DFT results

| crystal | symmetry | case | method | remark | ionization potential [eV] | experiment |
|---|---|---|---|---|---|---|
| MoSeTe | No. 31 | 2D sheet, layer number N = 1 | HSEsol | doubtful | 5.35 | - |
| Li₂SnN₂ (lithium tin nitride) | No. 164 | (11-20)-oriented surface, film 6.5 angstroms in thickness | r²SCAN | - | 4.53 | - |
| Sn₃ZnO₄ (tin zinc oxide) | No. 107 | 2D sheet, layer number N = 1 | PBEsol+D3 | doubtful | 5.13 | - |
| LiInO2 | I41/amd | (100) surface, 8.7 Å film | HSE06@PBE | - | 6.64 | - |
| cristobalite-like germanium(IV) selenide | No. 122 | (110)-oriented surface, film 14.3 angstroms in thickness | r²SCAN | - | 6.36 | - |
| wurtzite ZnO | P63mc | (10-10) surface, 14.2 Å film | GGA-PBEsol | - | 5.75 | ionisation energy 8 eV ((10-10) face) |
| LaYSc₂O₆ (lanthanum yttrium scandium oxide) | No. 8 | (010)-oriented surface, film 6.8 angstroms in thickness | LDA | - | 4.73 | - |
| ZrSe2 | - | sheet | RPBE | - | 5.39 | - |
| indium(III) antimonide | - | (110)-oriented film, about 9 Å thick, with phosphorus in place of the outermost antimony | GGA-PBEsol | - | 4.91 | - |
| orthorhombic barium difluoride | No. 62 | (001)-oriented surface, film 16.0 angstroms in thickness | HSE03 | - | 8.05 | - |
| In₂GaSe₂S | No. 8 | 2D sheet, 2-layer-thick film | PBE+D3(BJ) | doubtful | 5.59 | - |
| Zn2SSe | R3m | (11-20) surface, 3.9 Å film | GGA-PBE | - | 5.98 | - |
| 2H-aluminium phosphide | - | (11-20)-oriented surface, film 7.7 angstroms in thickness | r2SCAN+D3(BJ) | - | 6.15 | - |
| silicon(IV) sulfide | No. 14 | 2D sheet, layer number N = 1 | LDA | - | 6.65 | - |
| CsCrS₂ (cesium chromium sulfide) | No. 166 | (11-20)-oriented surface, film 7.3 angstroms in thickness | LDA | - | 2.65 | - |
| wurtzite magnesia | No. 186 | (10-10)-oriented surface, film 5.7 angstroms in thickness | LAK | - | 5.89 | MgO (Fm-3m): ionisation energy 6.7 eV (MIES) |
| chromium(III) bromide | No. 148 | 2D sheet, layer number N = 1 | HSE | - | 7.46 | - |
| bismuth triselenide | No. 62 | (010)-oriented surface, film 8.2 angstroms in thickness | GGA-PBEsol | - | 5.50 | - |
| Cs₃OCl | No. 62 | (010)-oriented surface, film 9.0 angstroms in thickness | LDA | - | 2.11 | - |
| CdHgTe₂ (cadmium mercury telluride) | No. 160 | (11-20)-oriented surface, film 6.9 angstroms in thickness | GGA-PBEsol | - | 5.06 | - |
| molybdenum sulfoselenide | No. 164 | 2D sheet, 2-layer-thick film | PW91 | - | 5.72 | - |
| BaFI | - | 2D sheet | GGA-PBE | - | 6.76 | - |
| HfO2 | P42/nmc | (100) surface, 7.2 Å film | GGA-PBE | - | 5.94 | - |
| InGaSe₂ (indium gallium selenide) | No. 160 | 2D sheet, layer number N = 1 | MS2 | doubtful | 6.26 | - |